DFT results

crystal; space group; case; method; remark; result; experiment
Co₂NiSiGe; P6̄m2; (112̄0) surface, slab thickness = 3.8 Å; DFT-PBE; -; mean density of states in a window of roughly ±0.2 eV centred on EF 1.016 states/eV per atom; -
LiGa; Fd-3m; neutral Ga-on-Li antisite, 32-atom cell, Li-rich; rev-vdW-DF2; doubtful: it includes the strain energy of another functional's geometry; formation enthalpy 1.94 eV; -
PtTiSi₂; Pmc2₁; -; DFT-r2SCAN; -; E_f -0.52 eV per atom; -
BSbO₄; I4₁/amd; Mo replacing Sb, 12.5% Mo-doped; B3LYP; doubtful; theoretical widest gap in the density of states around EF 2.153 eV; -
ordered Sc₀.₈Ga₀.₂N; C2/m; (110) surface, slab thickness = 11.9 Å; DFT-PBEsol; -; "average nearest-neighbor distance ⟨dNN⟩ 2.074 Å; separation of the film's two opposite outermost atomic planes 10.91 Å; minimum interatomic distance 1.887 Å"; -
Al₂B₂N₃P; Cm; (010) surface, slab thickness = 4.0 Å; DFT-r2SCAN; -; ionisation energy 5.19 eV; -
SrGeTeS₆; P312; (112̄0) surface, slab thickness = 9.5 Å; DFT-r2SCAN; doubtful: the cells may differ in a second way, such as a distortion that only some of them made, so their differences needn't come from the stated change; work function Φ 5.68 eV; -
HfZr3N4; Pmmm; -; WC; -; mean density of states in a window of roughly ±0.4 eV centred on EF 0.316 states/eV per atom; -
rock-salt zirconium nitride; -; (110) surface, slab thickness = 8.0 Å; DFT-PBEsol; -; mean density of states in a window of roughly ±0.2 eV centred on EF 0.527 states/eV per atom; -
NbZr₄N₅; C2/m; -; LAK; doubtful: it includes the strain energy of another functional's geometry; E_f -1.68 eV per atom; -
ScInAl2O6; R3; Ti substituting for Al (site 1 of 2), 1 in 8; DFT-r2SCAN; -; largest local spin magnetic moment μ_spin 0.645 μB; -
Sn₄VS₁₀; C2/m; -; PBE+D3(BJ); -; net magnetization 0.07 μB per atom; -
CdZn2O3; P3m1; -; PBE+D3; -; theoretical E_LUMO − E_HOMO 0.000 eV; -
orthorhombic calcium bromide; -; -; PBE+D3(BJ); -; theoretical VBM–CBM gap 4.54 eV; -
ordered In₀.₈Ga₀.₂P₀.₆As₀.₄; R3m; (112̄0) surface, slab thickness = 8.3 Å; DFT-PBEsol; -; electron affinity χ 3.96 eV; -
KLiHfN2; P-4m2; -; PET-OMat-S (machine-learned potential); -; atomic volume 17.5 A^3/atom; -
NiMgF₄; Cmmm; (100) surface, slab thickness = 6.6 Å; DFT-PBE; -; largest local spin magnetic moment μ_spin 1.628 μB; -
CdAu₂NaGe₂; Imm2; (100) surface, slab thickness = 6.4 Å; DFT-PBEsol; -; surface energy γ 0.84 J/m²; -
NbRu3Al2; Cmmm; -; PET-OMat-S (machine-learned potential); -; incompressibility 212 GPa; -
ordered GaP₀.₂As₀.₄Sb₀.₄; R3m; -; DFT-r2SCAN; -; "lattice constant a 4.114 Å; lattice constant c 50.38 Å; theoretical density 5.214 g/cm3; average nearest-neighbor distance ⟨dNN⟩ 2.477 Å; minimum interatomic distance 2.367 Å"; -
WNbSe₄; P3̄m1; Ta replacing W, substitution level 1/6; r2SCAN+rVV10; -; mean density of states in a window of roughly ±0.4 eV centred on EF 0.478 states/eV per atom; -
GaAlNAs; Pmm2; -; DFT-r2SCAN; doubtful; mean density of states in a window of roughly ±0.4 eV centred on EF 0.106 states/eV per atom; -
Ta₂LiS₄; P3̄m1; ultrathin sheet, 1 layer thick; optB88-vdW; -; work function Φ 5.99 eV; -
GaBi₂SbS₆; -; ultrathin sheet; RPBE; doubtful; ionisation energy 5.82 eV; -
ordered W₀.₄Mo₀.₆; C2/m; (100) surface, slab thickness = 12.8 Å; DFT-PBEsol; -; work function Φ 4.21 eV; -
IrCoPd2As2; Pmn21; Ni substituting for Pd (13-fold site), 12.5% Ni; DFT-PBE; -; mean density of states in a window of roughly ±0.4 eV centred on EF 0.455 states/eV per atom; -
Ta₂HfC₃; Immm; -; optB88-vdW; -; mean density of states in a window of roughly ±0.2 eV centred on EF 0.275 states/eV per atom; -
AlCo₂IrTi₂; Amm2; (010) surface, slab thickness = 7.5 Å; DFT-PBEsol; -; surface energy γ 2.32 J/m²; -
copper aluminate (CuAl₂O₄); Fd3̄m; -; DFT-PBEsol; -; atomic volume 9.5 A^3/atom; volume = 9.33 Å³/atom (diffraction)
potassium hexafluorogermanate (K₂GeF₆); P3̄; neutral F monovacancy, pure-element reservoirs, 27-atom supercell; DFT-PBEsol; -; formation enthalpy 4.91 eV; -
ordered W₀.₅Mo₀.₅S₀.₅Te₁.₅; P3m1; Br replacing S, at a (0001) biaxial strain of +2.4% (ordered structure's axes), site fraction 1/4; rev-vdW-DF2; -; theoretical E_LUMO − E_HOMO 0.000 eV; -
α-cristobalite silica; P4₁2₁2; (100) surface, slab thickness = 12.7 Å; PET-OMAD-S (machine-learned potential); -; surface energy γ 1.96 J/m²; SiO2 (phase not stated): mean surface energy = 0.2577 J/m² (powder, filler surface in air, sum of dispersion and polar components, gravimetric wetting measurement)